Simulation summary

Q: What does GFN1-xTB (tight binding) give for Sn₃Si₅ [P3m1, #156]?
A: The volume is 26 Å³ per atom.

Task: estimate the rev-vdW-DF2 result for In2GaAlAs4 [I-4].
Answer: volume 26 Å³ per atom

Task: estimate the PBE result for Ba₂TiRuO₆ [Fm3̄m, #225].
Answer: net moment 0.2 μB per atom

Q: What does PET-OMAD-S (machine-learned potential) give for w-BN [P6₃mc, #186] (+2% uniaxial strain along [1-100])?
A: The volume is 6 Å³ per atom.
Experimentally, unstrained BN (F-43m) has a volume of 5.91 Å³/atom (diffraction).

Q: What does PBEsol give for Sr₂ZrRuO₆ [I4/m, #87] (at 4.5 GPa)?
A: The volume is 13 Å³ per atom.

Q: What does PBEsol give for TiYAl2O6 [P4/mmm] (on the lattice of LuYAl2O6)?
A: The net moment is 0.1 μB per atom.

Q: What does PBEsol give for NbAs [I4₁md, #109]?
A: The volume is 17 Å³ per atom.
In experiments on it, the volume is 17.39 Å³/atom (diffraction).

Q: What does PBE give for RuCoSnAl [P4mm, #99] (on the lattice of RuCoGaAl)?
A: The net moment is 0.1 μB per atom.

Q: What does rev-vdW-DF2 give for CoZrH3 [Cmcm] (no spin)?
A: The density of states within about 0.2 eV of the Fermi level is 0.511 states/eV per atom and the energy relative to the ferromagnetic start is 0.42 meV per Co atom.

Task: estimate the PBE result for PtNi3Si4 [Pm] (-1% biaxial strain in the (100) plane).
Answer: lattice constant a 5.324 Å, lattice constant b 3.398 Å, lattice constant c 5.696 Å, density 7.791 g/cm³, mean distance to the nearest neighbour 2.315 Å and shortest distance from Ni to its first shell of neighbours 2.258 Å

Q: What does r2SCAN give for HfTi2VS8 [P2/m]?
A: The net moment is 0.1 μB per atom.

Q: What does PBE+U give for palmierite-type Sr₃V₂O₈?
A: The energy of formation is -3.0 eV per atom.

Q: What does PBEsol give for La2CoVS6 [P4/mmm]?
A: The density of states within about 0.2 eV of the Fermi level is 0.659 states/eV per atom, the spin polarisation near the Fermi level is 78.18 % and the largest spin moment on one atom is 1.125 μB.

Q: What does PBEsol give for GeSiO₄ [I4₁md, #109]?
A: The hole mass (harmonic mean over directions) is 1.290 m_e.

Task: estimate the LDA result for Hf₂GeSiO₈ [I4̄, #82].
Answer: hole mass (harmonic mean over directions) 1.484 m_e

Task: estimate the r2SCAN result for Pb₇Sn [P3m1, #156].
Answer: energy of formation 0.2 eV per atom